First-principles data

According to r2SCAN, Cs4Pu3Si4O17 [C2/m] has a volume of 17.5 Å³ per atom.
At the r2SCAN+rVV10 level, C<sub>18</sub>H<sub>38</sub>N<sub>4</sub>O<sub>7</sub> [C2, #5] shows an electron mass (at 6° from c) of 4.2 m_e, an electron mass (along b) of 14 m_e and an electron mass (at 6° from the normal to the bc plane) of 24 m_e.
At the r2SCAN level, Cs<sub>2</sub>ScTe<sub>3</sub>O<sub>12</sub> [R-3m, #166] shows a resistivity times mean free path along worst axis of 115 ×10⁻¹⁶ Ω m² and a spin polarisation of current of -100 %.
According to HSE06, SrCa<sub>2</sub>(TeO<sub>3</sub>)<sub>3</sub> [P2<sub>1</sub>, #4] has a calculated least direct gap of 4.61 eV, a calculated band gap with spin-orbit coupling of 4.61 eV and a calculated least direct gap with spin-orbit coupling of 4.61 eV.
At the r2SCAN level, ordered Ba<sub>0.5</sub>Ca<sub>0.5</sub>Ag [P4/mmm, #123] shows an electrons per atom (filled shells, Ba 5p) of 6.0, a band centre from the Fermi level (filled shells, Ba 5p) of -14.44 eV, an electrons per atom (filled shells, Ag 4d) of 9.9 and a band centre from the Fermi level (filled shells, Ag 4d) of -5.00 eV.
According to r2SCAN, UCo<sub>3</sub> [R-3m, #166] has a states at Fermi level with spin-orbit coupling of 1.08 per eV per atom.
According to r2SCAN, Fe<sub>5</sub>Ni<sub>6</sub>Cu [Cmmm, #65] has an energy of formation of -0.07 eV per atom.
According to HSE06, ordered Na<sub>1.5</sub>Li<sub>0.5</sub>ThS<sub>3</sub> [C2/m, #12] has a calculated least direct gap of 3.74 eV, a calculated band gap with spin-orbit coupling of 3.73 eV and a calculated least direct gap with spin-orbit coupling of 3.73 eV.
According to r2SCAN, CeZn<sub>3</sub>As<sub>3</sub> [Ama2, #40] has a hole mass (along c) of 16 m_e.
At the r2SCAN level, LiN [Immm, #71] shows a unscreened plasma energy of free electrons of 3.83 eV, a least unscreened plasma energy over polarisations of 2.16 eV, a lowest plasmon of 4.13 eV, an interband onset of 0.63 eV, a width of clear window above plasmon of 1.67 eV and a plasmonic quality −ε1/ε2 at 633 nm of 0.58.
At the r2SCAN level, Zr2Rh3Si [R-3m] shows a states at the Fermi level per eV per atom of its element (Zr 4d) of 0.75, a states at the Fermi level per eV per atom of its element (Rh 4d) of 0.29 and a states at the Fermi level per eV per atom of its element (Si 3p) of 0.19.
According to r2SCAN, RbBiS<sub>2</sub> [R-3m, #166] has a r2SCAN gap without the coupling of 1.72 eV. Experiment gives RbBiS2 (R-3m) a band gap of 1.36 eV (300 K, thermal gap).
According to r2SCAN, Sc6Zn5Sn [Cmmm] has a unscreened plasma energy of free electrons of 2.88 eV, a least unscreened plasma energy over polarisations of 2.61 eV, a lowest plasmon of 13.59 eV, a plasmonic quality −ε1/ε2 at 633 nm of 0.00, a sunlight absorbed by an opaque piece of 48 % and a daylight through a 10 nm film of 26 %.
According to r2SCAN, Nb<sub>3</sub>Mn<sub>8</sub>Rh [P3m1, #156] has a net moment of 0.00 μB per atom.
According to r2SCAN, KNaPdH<sub>4</sub> [I-4m2, #119] has a field gradient Vzz (K) of -1.36 ×10²¹ V/m², a field gradient's asymmetry (K) of 0.00, a quadrupole coupling size (K) of 1.98 MHz, a highest NQR line (K) of 0.990 MHz, a field gradient Vzz (Na) of -0.26 ×10²¹ V/m² and a field gradient's asymmetry (Na) of 0.00.
According to r2SCAN, MgCoZn [Imma, #74] has a quadrupole coupling size (Co) of 22.0 MHz, a highest NQR line (Co) of 4.44 MHz, a field gradient Vzz (Zn) of -9.43 ×10²¹ V/m², a field gradient's asymmetry (Zn) of 0.44, a quadrupole coupling size (Zn) of 27.8 MHz and a highest NQR line (Zn) of 8.06 MHz.
At the r2SCAN level, Mn<sub>3</sub>Fe [P4/mmm, #123] shows an interband ε2 (3 eV) of 19 and an interband ε2 (5 eV) of 6.8.
According to r2SCAN, Sr<sub>2</sub>EuRhO<sub>6</sub> [P2<sub>1</sub>/c, #14] has a site moments (Eu) of 5.92 μB and a site moments (Rh) of -0.92 μB.
At the r2SCAN level, Sr<sub>2</sub>Bi<sub>2</sub>O<sub>5</sub> [P2<sub>1</sub>/m, #11] shows an electrons per atom (filled shells, Bi 6s) of 1.5, a band centre from the valence band top (filled shells, Bi 6s) of -8.21 eV, an electrons per atom (filled shells, Bi 6p) of 1.6, a band centre from the valence band top (filled shells, Bi 6p) of -2.94 eV, an electrons per atom (filled shells, O 2p) of 5.1 and a band centre from the valence band top (filled shells, O 2p) of -1.72 eV.
According to r2SCAN, La<sub>4</sub>RuPt<sub>2</sub> [Pbam, #55] has a mean interband ε2 from 800 to 2500 nm of 34.
According to HSE06, NiPd3Sb2 [Ibam] has a calculated band gap of 0.00 eV.
According to r2SCAN, Co12In4C3 [P4/mmm] has a calculated band gap of 0.00 eV.
According to r2SCAN+U, Sr<sub>2</sub>La<sub>6</sub>Cu<sub>3</sub>IrO<sub>16</sub> [C2/m, #12] has a sizes of spin moments (with spin-orbit coupling, Cu) of 0.62 μB, a sizes of spin moments (with spin-orbit coupling, Ir) of 0.43 μB and a net spin moment (with spin-orbit coupling) of 1.86 μB per formula unit.
According to r2SCAN, TiPd<sub>2</sub>Pt [P4/mmm, #123] has a volume of 14.8 Å³ per atom.
At the r2SCAN+U shifted to the HSE06 gap level, GaCrV<sub>2</sub>O<sub>6</sub> [R3, #146] shows a calculated onset above band gap of 0.05 eV, an onset of direct absorption at 10 per μm of 3.05 eV, a direct absorption at 589 nm of 0.00 per μm and an efficiency of an ideal solar cell 0.5 μm thick by direct absorption of 8.9 %.
According to r2SCAN + spin-orbit coupling, ordered Ge<sub>0.5</sub>Si<sub>0.5</sub>As<sub>0.5</sub>P<sub>0.5</sub> [P3m1, #156] has a r2SCAN gap with the coupling of 0.37 eV.
At the r2SCAN level, Y<sub>2</sub>FeRh<sub>2</sub>Ir<sub>2</sub>B<sub>4</sub> [Fmmm, #69] shows a reflectance (450 nm) of 45 %, a reflectance (550 nm) of 53 %, a reflectance (633 nm) of 56 % and a reflectance (650 nm) of 56 %.
At the r2SCAN level, HfZr5In2 [Pbam] shows a plasma frequency of 3.40 eV, a rms Fermi velocity of 3.78 ×10⁵ m/s, a resistivity times mean free path of 16.5 ×10⁻¹⁶ Ω m², a lowest plasma frequency of 3.36 eV, a highest plasma frequency of 3.43 eV and a resistivity times mean free path along best axis of 16.2 ×10⁻¹⁶ Ω m².
According to r2SCAN, Ca<sub>2</sub>MgPd<sub>2</sub> [C2/c, #15] has a quadrupole coupling size (Mg) of 9.21 MHz, a highest NQR line (Mg) of 2.72 MHz, a field gradient Vzz (Pd) of -11.1 ×10²¹ V/m², a field gradient's asymmetry (Pd) of 0.16, a quadrupole coupling size (Pd) of 176 MHz and a highest NQR line (Pd) of 52.7 MHz.
At the r2SCAN+U level, K<sub>3</sub>AcPu<sub>2</sub>O<sub>9</sub> [C2, #5] shows a sizes of spin moments (with spin-orbit coupling, Pu) of 1.84 μB.
According to r2SCAN, Mg4CuAu3 [R-3m] has an elastic constant (C11) of 153 GPa, an elastic constant (C12) of 64.9 GPa, an elastic constant (C13) of 48.5 GPa, an elastic constant (C33) of 163 GPa, an elastic constant (C44) of 28.8 GPa and an elastic constant (C14) of -23.1 GPa.
According to r2SCAN, Y<sub>3</sub>RhPtIn<sub>3</sub>Ge [P-6, #174] has a mean interband ε2 from 800 to 2500 nm of 22.